HSE06 predicts that ordered Hg$_{0.4}$Cd$_{0.6}$Te (R3m) (under biaxial strain of +1% in the (11$\bar{2}$0) plane) has a calculated smallest direct gap of 0.627 eV, an energy relative to the unstrained cell of 1.345 meV/atom and a mean in-plane stress, positive in tension of 0.682 GPa.
HSE06 gives ordered Cd$_{0.25}$Zn$_{0.75}$Se (P$\bar{4}$m2) a calculated smallest direct gap of 2.019 eV. In the lab, Cd0.25Zn0.75Se (alloy, F-43m) shows a band gap of 2.46 eV (film, 15 K, photoluminescence).
LDA gives N$_3$Cl (Cmc2$_1$) a calculated smallest direct gap of 2.315 eV.
PBEsol predicts that Sr$_2$MgS$_3$ (P$\bar{3}$m1) has a calculated smallest direct gap of 3.024 eV.
r²SCAN gives InGaAl8As4Sb6 (Pm, monoclinic) a calculated smallest direct gap of 0.372 eV.
HSE06 gives YAuSnS$_3$ (Cmcm) a calculated smallest direct gap of 1.489 eV.
rVV10 gives C$_7$H$_7$NO$_3$Te (P$\bar{1}$) a calculated smallest direct gap of 1.365 eV.
LDA gives SbN$_3$ (R3) a calculated smallest direct gap of 0.620 eV.
rev-vdW-DF2 gives ZnSc$_2$Se$_4$ (R3m) (using the ZnIn$_2$Se$_4$ cell parameters) a calculated smallest direct gap of 0.802 eV. When unstrained ZnSc2Se4 (Fd-3m) is measured, the band gap is 1.35 eV (powder, diffuse reflectance).
HSE06 predicts that wurtzite BeO (P6$_3$mc) has a calculated smallest direct gap of 9.622 eV. Measurements on it find a band gap of 10.6 eV.
WC gives Tl2PbBr4 (C2/m) (-3.6% uniaxial strain along [100]) (remark: doubtful: the cell may not be fully relaxed) a calculated smallest direct gap of 2.024 eV.
HSE06 gives SnHg$_4$S$_5$ (P3m1) (remark: doubtful) a calculated smallest direct gap of 0.465 eV.
HSE06 predicts that BiAs$_2$InSe$_2$Te$_4$ (Pm) (+3% (001) biaxial strain, out-of-plane dimension fixed) has a calculated smallest direct gap of 0.749 eV.
HSE06 gives MgCd$_2$Sn$_2$O$_5$ (Cm) a calculated smallest direct gap of 2.240 eV and a hole mass (harmonic mean over directions) of 1.151 m_e.
PBEsol predicts that BeCdSnGeP4 (I-4) has a calculated smallest direct gap of 0.856 eV.
r²SCAN-L gives K$_4$Ta$_3$NbO$_{12}$ (Im$\bar{3}$m) (+2% (111) biaxial strain, out-of-plane dimension fixed) a calculated smallest direct gap of 2.014 eV.
EV93 predicts that ordered Sr$_{0.5}$Ca$_{0.5}$F$_2$ (Cmcm) has a calculated smallest direct gap of 5.746 eV.
PBE0 gives Al$_6$PAs$_5$ (R3) a calculated smallest direct gap of 3.296 eV and a median energy of the optical transitions of 5.917 eV.
PBEsol predicts that K$_5$AgO$_2$Se (P4/mmm) (using the K$_5$AgO$_2$Po cell parameters) has a calculated smallest direct gap of 1.523 eV.
r²SCAN predicts that In$_2$Ti$_2$O$_7$ (C2/m) (+2% (001) biaxial strain, out-of-plane dimension fixed) has a calculated smallest direct gap of 3.501 eV.
WC gives CaGa$_4$O$_7$ (C2/c) a calculated smallest direct gap of 2.629 eV.
HSE06 gives Sr3Mg2P4 (C2/m) a calculated smallest direct gap of 0.527 eV.
GW (G0W0@r²SCAN) predicts that Sr$_2$ScNbO$_6$ (I4/m) has a calculated smallest direct gap of 4.810 eV.
HSE03 predicts that BaGe$_4$O$_9$ (P321) has a calculated smallest direct gap of 4.937 eV.
TPSSh predicts that Cd$_2$AlNS$_2$ (Cmc2$_1$) (using the Zn$_2$AlNS$_2$ cell parameters) has a calculated smallest direct gap of 2.816 eV.
HSE06 gives InCuS2 (R-3m) a calculated smallest direct gap of 2.386 eV. As measured, InCuS2 (chalcopyrite, I-42d) has a band gap of 1.5 eV (298 K).
LDA (VWN) predicts that NaF$_5$ (I4$_1$/amd) (under an applied pressure of 20 GPa) has a calculated smallest direct gap of 0.975 eV.
HSE06 gives In$_3$GaAl$_6$As$_6$Sb$_4$ (C2) ([100] axis strained uniaxially by +2%) a calculated smallest direct gap of 1.313 eV, an energy relative to the unstrained cell of 2.252 meV/atom and a uniaxial stress, positive in tension of 1.326 GPa.
HSE06@PBE predicts that W$_2$Mo$_2$Se$_3$Te$_5$ (P3m1) (under biaxial strain of -4.5% in the (0001) plane) has a calculated smallest direct gap of 1.288 eV.
DSH predicts that CdClI (C2/m) has a calculated smallest direct gap of 4.516 eV.
TASK predicts that ordered Al$_{0.5}$Ga$_{0.5}$S (Cm) has a calculated smallest direct gap of 3.064 eV.
r²SCAN gives Zn$_2$SiO$_4$-V (+3% (001) biaxial strain, out-of-plane dimension fixed) a calculated smallest direct gap of 2.837 eV. In the lab, unstrained Zn2SiO4 (willemite, R-3) shows a band gap of 5.4 eV.